Simulation summary

We ran r²SCAN on Al$_2$Pd$_3$Mg$_2$ (R$\bar{3}$m, #166) and found that its V/N is 16.3 Å^3/atom.

We ran r2SCAN+U on CuAl$_6$(PO$_4$)$_4$(OH)$_8$·4H$_2$O (P$\bar{1}$, #2) and found that its V/N is 8.3 Å^3/atom.

When Pd4Pt4Ag (I4/mmm) is calculated with r²SCAN, the V/N is 15.3 Å^3/atom.

We ran r²SCAN on Ca2Co2As2N (C2/m) and found that its V/N is 16.9 Å^3/atom.

When SrFe$_2$IrO$_8$ (P$\bar{1}$, #2) is calculated with r2SCAN+U, the V/N is 12.3 Å^3/atom.

When In$_2$Cu$_2$PdCoZr$_2$ (P$\bar{4}$m2, #115) is calculated with r²SCAN, the V/N is 16.6 Å^3/atom.

We ran r2SCAN+rVV10 on AgTeSe$_2$ (P4/mmm, #123) and found that its V/N is 23.4 Å^3/atom.

We ran r²SCAN on Hg$_3$RbFr$_4$F$_{12}$ (Im$\bar{3}$m, #229) and found that its V/N is 21.0 Å^3/atom.

In the lab, BaHo2CuO5 (Pnma) shows a volume of 13.67 Å³/atom (diffraction). When BaHo2CuO5 (Pnma) is calculated with r²SCAN, the V/N is 13.5 Å^3/atom.

We ran r²SCAN on ZnPd$_7$ (Fm$\bar{3}$m, #225) and found that its V/N is 14.7 Å^3/atom.

We ran r²SCAN on RhNa$_2$RbH$_6$ (P$\bar{3}$m1, #164) and found that its V/N is 17.0 Å^3/atom.

When Ag6MgBr8 (Fm-3m) is calculated with r2SCAN+rVV10, the V/N is 24.9 Å^3/atom.

We ran r²SCAN on InTiHf$_4$ (C2/m, #12) and found that its V/N is 21.2 Å^3/atom.

When Pb$_5$GeCl$_{12}$ (C2/m, #12) is calculated with r2SCAN+rVV10, the V/N is 29.4 Å^3/atom.

We ran r²SCAN on Pa$_2$OF$_8$ (C2/m, #12) and found that its V/N is 15.4 Å^3/atom.

We ran r²SCAN on CsMn(SeO4)2 (C2/m) and found that its V/N is 17.1 Å^3/atom.

We ran r²SCAN on SnInCu$_4$ (F$\bar{4}$3m, #216) and found that its V/N is 15.0 Å^3/atom.

We ran r²SCAN on Mn4CoGaN2 (P-6m2) and found that its V/N is 11.4 Å^3/atom.

We ran r²SCAN on Co$_9$PrSi$_4$ (I4/mcm, #140) and found that its V/N is 12.3 Å^3/atom.

We ran r²SCAN on Ca2Pt2In (C2/c) and found that its V/N is 22.6 Å^3/atom.

We ran r2SCAN+rVV10 on Fr2Ag2SeS (P21/m) and found that its V/N is 40.8 Å^3/atom.

We ran r²SCAN on BaPdPtAl5 (Imm2) and found that its V/N is 19.9 Å^3/atom.

We ran r²SCAN on Ti2Pd8Sb (C2/m) and found that its V/N is 15.6 Å^3/atom.

In experiments on C18H20Ag2N8 (P-1), the volume is 10.81 Å³/atom (273 K, diffraction). We ran r2SCAN+rVV10 on C18H20Ag2N8 (P-1) and found that its V/N is 9.7 Å^3/atom.

We ran r2SCAN+U+rVV10 on Cu$_2$AgK$_3$Cl$_8$ (C2/m, #12) and found that its V/N is 26.3 Å^3/atom.

When ZnPdPr (P$\bar{6}$2m, #189) is calculated with r²SCAN, the V/N is 21.2 Å^3/atom.

When CuCa$_2$Ba (Cmcm, #63) is calculated with r²SCAN, the V/N is 37.8 Å^3/atom.

Experimentally, Ag5SbS4 (Cmc21) has a volume of 20.87 Å³/atom (diffraction). We ran r²SCAN on Ag$_5$SbS$_4$ (Immm, #71) and found that its V/N is 21.0 Å^3/atom.

We ran r2SCAN+rVV10 on Nd5CuBi3 (P63/mcm) and found that its V/N is 28.8 Å^3/atom.

When Rb2Tm2ZrS6 (C2/m) is calculated with r2SCAN+rVV10, the V/N is 27.3 Å^3/atom.

When TaLaN$_2$S (P4mm, #99) is calculated with r²SCAN, the V/N is 18.0 Å^3/atom.

When Na2PbV2O7 (R32) is calculated with r²SCAN, the V/N is 18.8 Å^3/atom.